lithium bismuth sulfide LiBiS$_2$ (space group P3m1, no. 156)
functional: r²SCAN
remark: without LO-TO splitting
highest Γ-point phonon frequency: 364 cm⁻¹

CdRb$_2$SiTe$_4$ (space group C2, no. 5)
functional: DD-r2SCANH with spin-orbit coupling
bandgap difference (lowest direct − fundamental, DD-r2SCANH): 0.37 eV

Al$_2$ZnO$_4$ spinel, temperature: 300
functional: r²SCAN
max. principal κ$_L$ (300 K, BTE, r2SCAN): 29.19 W/m-K
Tr(κ$_L$)/3 of the isotopically pure material at 300 K (BTE, r2SCAN functional): 30.04 W/m-K
τ$_{4ph}$⁻¹/τ$_{tot}$⁻¹ for heat-carrying modes (r2SCAN-BTE, T = 300 K): 2.9 %
thermal-conductivity-weighted median phonon mean free path at 300 K from r2SCAN BTE calculations: 109.2 nm
κ$_{ph}$,a (300 K, r2SCAN BTE): 29.19 W/m-K
b-axis κ$_l$ at T = 300 K obtained by solving the BTE with the r²SCAN functional: 29.19 W/m-K
experimental value: thermal conductivity 27.3 W/(m K) (ceramic, 97.0% dense, xenon flash)

Al$_4$Ga$_2$Ru$_9$Fe$_2$Ta (space group C2/m, no. 12)
functional: r²SCAN
maximum local magnetic moment: 3.01 μB
μ_0M_s: 0.00 T
spin polarization ratio at the Fermi energy (absolute value): 0.00 %
ferromagnetic stabilization energy relative to the lowest competing magnetic order: -43 meV per magnetic atom

Tb3HfS6 (space group Pnnm)
functional: r2SCAN+rVV10
formation energy: -2.29 eV per atom

r-BN (space group R3m, no. 160)
functional: optB86b-vdW
magnetic moment per atom: 0.00 Bohr magnetons per atom

lanthanum titanium oxide La$_3$TiO$_6$ (space group Cmc2$_1$, no. 36)
functional: r2SCAN+DMFT at 600 K with no U on the anions, paramagnetic, at long wavelengths
long-wavelength refractive index from DMFT: 2.41

platinum sulfide Pt$_2$S$_3$ (space group R-3m, no. 166)
functional: r2SCAN+rVV10, with independent particles
film extinction coefficient at 248 nm: 1.49
film refractive index at 248 nm: 1.62

silver rhenium oxide AgReO$_4$ (space group I4$_1$/a, no. 88)
functional: r2SCAN+rVV10
V/N: 13.5 Å³ per atom
experimental value: volume 14.18 Å³/atom (297 K, diffraction)

cesium magnesium mercury telluride Cs$_2$MgHg$_2$Te$_4$ (space group Ibam, no. 72), temperature: 300
functional: Boltzmann equation in PET-MAD, on a structure that the potential relaxed and DFT didn't
average phonon linewidth as a percentage of frequency at 300 K from a BTE calculation with a machine learning potential (MLP): 15.11 %

titanium nitride Ti$_7$N$_8$ (space group Fm-3m, no. 225), spin-orbit: if heavy
functional: r2SCAN with the coupling to phonons
γ (r2SCAN, with SOC correction if any): 14.95 mJ/(mol K²)

Ni$_8$LaSr$_2$CsP$_8$ (space group P4/nmm, no. 129)
functional: r²SCAN
ρ: 5.50 g/cc
energy above the convex hull of competing phases: 37 meV per atom
cohesive energy of the solid: 4.45 eV per atom
Fermi-level density of states: 0.58 per eV per atom

ScAsSe3 (space group P63/m), carriers: electrons
functional: HSE06
smallest principal electron effective mass (HSE06): 0.18 mₑ
largest principal electron effective mass (HSE06): 8.73 mₑ
assured conduction-band density of states effective mass at the HSE06 level: 1.80 mₑ
electron complexity factor (HSE06): 6.5
assured Fermi surface complexity factor for electrons from HSE06: 6.5
HSE06 minimum direct CB1–CB2 splitting near the CBM: 0.01 eV

lithium copper vanadium oxide LiCu$_2$VO$_4$ (space group I-42m, no. 121), temperature: 600, bands: hse06, carriers: holes, doping: 19
functional: AMSET without the carriers' screening of phonons (r2SCAN's bands fitted to HSE06's, with spin-orbit coupling)
AMSET-predicted Seebeck coefficient α at n$_h$ = 10¹⁹ cm⁻³ and T = 600 K: 600 uV/K
(S²σ)_max for hole doping (AMSET, T = 600 K): 4.1 μW/(cm K²)
maximum p-type power factor along the best axis at 600 K from AMSET: 5.5 μW/(cm K²)
ratio of the maximum p-type power factor along the best axis to the worst-axis power factor at the same carrier concentration (AMSET, 600 K): 1.6
maximum p-type thermoelectric figure of merit at 600 K (assumed κ$_L$): 0.23

BeWN2 (space group P63mc), (10-13) surface
functional: r2SCAN+rVV10
remark: may be polar
surface energy γ: 3.27 J m-2

Ca2CuOsO6 (space group P-1)
functional: r2SCAN+U
shear elastic modulus: 47.9 GPa
tensile modulus: 128 GPa